When rhombohedral Cd2Zn3STe4 (R3m) is calculated with MACE-MPA-0 (machine-learned potential), the formation enthalpy is -0.5 eV atom⁻¹.
We ran hybrid DFT (HSE06) on tetragonal TiCoNi2Ge2 (P4mm) and found that its total magnetic moment per atom is 0.6 μ_B/atom.
When tetragonal FeNi3 (I4/mmm) is calculated with DFT (r2SCAN), the single-crystal elastic constant C12 is 172.2 GPa, the single-crystal elastic constant C13 is 167.3 GPa, the single-crystal elastic constant C33 is 298.6 GPa, the single-crystal elastic constant C44 is 132.1 GPa, the highest spin magnetic moment among all atomic sites is 3.134 μ_B and the Poisson's ratio (Hill) is 0.297. Measurements on FeNi3 (Pm-3m) find an ordered moment of 2.75 μB (for Fe, neutron diffraction).
When hexagonal Ba4Rh2AuZn (P-6m2) is calculated with r2SCAN+rVV10, the volume is 37 Å³/atom.